First-principles data

## OsFeP4 (P2/m)
SevenNet-0 (machine-learned potential) results
atomic volume: 13.9 Å^3/atom

## trigonal Ga6N2P3As (P3m1), ε_biax = +1% in the (0001) plane
DFT (r2SCAN) results
atomic volume: 17.8 Å^3/atom

## hexagonal ordered Si0.5Sn0.5 (P6_3mc), ε_biax = -0.5% in the (0001) plane
DFT (PBEsol) results
atomic volume: 26.7 Å^3/atom

## rhombohedral ordered Cs0.5K0.5NbO3 (R3m)
DFT (r2SCAN) results
atomic volume: 14.1 Å^3/atom

## B2 PdLi
optB88-vdW results
atomic volume: 13.3 Å^3/atom
lab value: volume 13.19 Å³/atom (diffraction)

## ZnB2GeO6 (R-3)
AM05 results
atomic volume: 8.8 Å^3/atom

## orthorhombic ordered Sr0.5Ca0.5Rh2Sn2 (Cmmm), uniaxially strained by +1.5% along [001]
PET-OMAD-S (machine-learned potential) results
atomic volume: 21.7 Å^3/atom

## wurtzite CdTe (P63mc)
DFT (PBEsol) results
atomic volume: 34.2 Å^3/atom
lab value: CdTe (F-43m): volume 34.01 Å³/atom (diffraction)

## CuHg2InSe4 (I-42m)
DFT (LDA) results
atomic volume: 25.5 Å^3/atom

## orthorhombic PbGe3Si (Imm2)
hybrid DFT (HSE06) results
atomic volume: 25.4 Å^3/atom

## tetragonal BaPdGa3 (I4mm)
TM results
atomic volume: 21.2 Å^3/atom

## dhcp palladium, uniaxially strained by +1.6% along [11-20]
GFN1-xTB (tight binding) results
atomic volume: 15.9 Å^3/atom
lab value: unstrained Pd (Fm-3m): volume 14.71 Å³/atom (diffraction)

## Hf2ZrSnSe8 (P3m1)
rVV10 results
atomic volume: 26.2 Å^3/atom

## hexagonal Nb3Co2In3 (P-62m)
hybrid DFT (HSE06) results
atomic volume: 17.3 Å^3/atom

## orthorhombic ordered Ta1.5Nb0.5Rh2In (Amm2)
DFT (r2SCAN) results
atomic volume: 16.9 Å^3/atom

## monoclinic SrZn2AlSi (C2)
hybrid DFT (HSE06) results
atomic volume: 19.9 Å^3/atom

## cubic MgYCo4 (F-43m)
hybrid DFT (HSE06) results
atomic volume: 15.4 Å^3/atom

## rhombohedral ordered Mg0.2Cd0.8S0.2Se0.8 (R3m)
hybrid DFT (HSE06) results
atomic volume: 27.7 Å^3/atom

## tetragonal AgIn2PSe2 (I-4m2)
PET-OMat-S (machine-learned potential) results
atomic volume: 28.1 Å^3/atom

## monoclinic Rb2SnMg2Te4 (C2/m)
r2SCAN+SOC results
atomic volume: 36.6 Å^3/atom

## tetragonal FePt2Ni (P4/mmm), uniaxially strained by -1.5% along [001]
OFR2 results
atomic volume: 13.2 Å^3/atom

## monoclinic ordered Mg0.5Zn0.5SiSbP (C2)
PET-OMAD-S (machine-learned potential) results
atomic volume: 23.6 Å^3/atom

## 15R-SiC (R3m), +1.6% uniaxial strain along [11-20]
SevenNet-l3i5 (machine-learned potential) results
atomic volume: 10.6 Å^3/atom
lab value: unstrained SiC (P3m1): volume 10.34 Å³/atom (diffraction)

## cubic Nb3Ru (Fm-3m), P = 15 GPa
OFR2 results
atomic volume: 15.4 Å^3/atom